Heusler Co2FeGa by r²SCAN → net magnetization 1.29 μ_B/atom [measured: saturation moment per atom 1.292 μB]
orthorhombic SnPbSb2O4Cl2 [Amm2, No. 38] by GGA-PBEsol → electron effective mass 0.33 m0
hexagonal Ti2GaGe [P6_3/mmc, No. 194] by r²SCAN → density of electronic states g(E) within roughly 0.4 eV on either side of the Fermi level 0.558 states/eV per atom
hexagonal tantalum nitride [P-62m, No. 189] by RPA@r2SCAN → E_f -1.25 eV/atom [measured: TaN (phase not stated): formation enthalpy -1.26 eV/atom (298 K)]
Au2Cu [Cmcm] by r²SCAN (remark: doubtful: it includes the strain energy of another functional's geometry) → E_f -0.03 eV/atom
cubic GdYAl4 [F-43m, No. 216], superlattice period 1 + 1 by GGA-PBEsol → volume per atom 19.9 Å³/atom
orthorhombic RhPt2Ga2 [Cmmm, No. 65] by GGA-PBEsol → density of electronic states g(E) within roughly 0.4 eV on either side of the Fermi level 0.318 states/eV per atom
tetragonal Ca2Cu2BiSb [P-4m2, No. 115], superlattice period 1 + 1 by GGA-PBEsol → density of electronic states g(E) within roughly 0.4 eV on either side of the Fermi level 0.088 states/eV per atom, Voigt–Reuss–Hill shear modulus 36.63 GPa, Young's modulus E in the Hill approximation 90.95 GPa, ν_VRH 0.241, longitudinal sound speed in the polycrystalline material 4.066 km s⁻¹, S-wave velocity of the polycrystalline material 2.374 km s⁻¹
orthorhombic BaSrMgZnN [Pmmm, No. 47], superlattice period 1 + 1 by BLYP+SOC → density of electronic states g(E) within roughly 0.4 eV on either side of the Fermi level 0.652 states/eV per atom
orthorhombic BaCaPb [Pnma, No. 62] by r²SCAN → volume per atom 38.9 Å³/atom
MnNiN [P21212], 2 + 2 superlattice by HSE (remark: doubtful) → maximum spin magnetic moment on a single atom 3.236 Bohr magnetons
MoWPt4Pd4 [P2/m], 1 + 1 superlattice by GGA-PBEsol → volume per atom 14.7 Å³/atom
orthorhombic PtAuAl [Cmmm, No. 65], superlattice period 1 + 1 by vdW-DF-cx → density of electronic states g(E) within roughly 0.4 eV on either side of the Fermi level 0.306 states/eV per atom
tetragonal Mn2FeGa [P4/mmm, No. 123] by r²SCAN (remark: doubtful: it relaxed to a cell whose proportions differ from the given one's by over 8%) → volume per atom 13.4 Å³/atom
tetragonal Os4Ga [I4/m, No. 87] by PET-MAD-S 1.6 (machine-learned potential) → E_f 0.21 eV/atom
hexagonal FeWP2 [P6_3/mmc, No. 194] by WC (remark: doubtful: it includes the strain energy of another functional's geometry) → E_f -0.52 eV/atom
rhombohedral BiInAsP [R3m, No. 160], superlattice period 4 + 4 by GGA-PBEsol → density 7.633 g cm⁻³, average nearest-neighbor distance 2.799 angstrom, length of lattice vector a 3.913 angstrom, unit cell dimension c 84.59 angstrom, mean nearest-neighbour (NN) distance of arsenic for a coordination number of 6 2.909 angstrom, mean nearest-neighbour (NN) distance of phosphorus for a coordination number of 6 2.829 angstrom
rhombohedral ZrTiIr6 [R-3m, No. 166], superlattice period 2 + 2 by GGA-PBEsol → E_f -0.73 eV/atom
rhombohedral InGaSe3 [R3m, No. 160] by TASK → directionally averaged hole effective mass (harmonic mean) 0.807 m0
MgZnC3 [P2/c], 2 + 2 superlattice by r²SCAN → volume per atom 12.2 Å³/atom
tetragonal MgHf2In [P4/mmm, No. 123] by BLYP (remark: doubtful: it includes the strain energy of another functional's geometry) → E_f -0.01 eV/atom
tetragonal germanium arsenide [I4mm, No. 107] by HSE → calculated band gap 0.00 eV [measured: GeAs (monoclinic layered, C2/m): band gap 0.8 eV (single crystal, 77 K, scanning tunnelling spectroscopy)]
Zr2Cu2SnSiP2 [P-4m2] by LAK → density of electronic states g(E) within roughly 0.4 eV on either side of the Fermi level 0.168 states/eV per atom
tetragonal Nb2Co4AlGa [P4/mmm, No. 123], superlattice period 1 + 1 by MS1 → net magnetization 0.50 μ_B/atom
hexagonal Mn2Co2SiGe [P-6m2, No. 187], superlattice period 1 + 1 by HSE → density of electronic states g(E) within roughly 0.4 eV on either side of the Fermi level 0.230 states/eV per atom, spin polarisation in the vicinity of the Fermi level 1.58 %, maximum spin magnetic moment on a single atom 3.698 Bohr magnetons
cubic HfPd3 [Pm-3m, No. 221] by r²SCAN → E_f -0.87 eV/atom [measured: HfPd3 (P63/mmc): formation enthalpy -354 kJ/mol]
Mn2Ga2Se5, free-standing 2D crystal, two monolayers stacked with a 180° twist, selenium above deeper-lying selenium by DFT-LDA (remark: doubtful) → spin polarisation in the vicinity of the Fermi level -4.73 %
monoclinic MnFeCo2Ge2 [P2_1/c, No. 14], superlattice period 2 + 2 by r²SCAN → density 8.160 g cm⁻³, average nearest-neighbor distance 2.377 angstrom, length of lattice vector a 7.424 angstrom, lattice parameter b 6.952 angstrom, unit cell dimension c 5.897 angstrom, β (conventional cell) 90.07 deg
V6AlGa [Pm-3], 1 + 1 superlattice by HSE → calculated band gap 0.00 eV
monoclinic Rh2PtTi2Al2 [P2_1/m, No. 11], superlattice period 2 + 2 by GGA-PBEsol → bulk elastic modulus 177 GPa
orthorhombic AlGa [Amm2, No. 38], superlattice period 3 + 3 by r2SCAN+D3(BJ) → calculated band gap 0.00 eV
tetragonal Zn2VSe4 [I-4, No. 82] by optPBE-vdW → calculated band gap 0.00 eV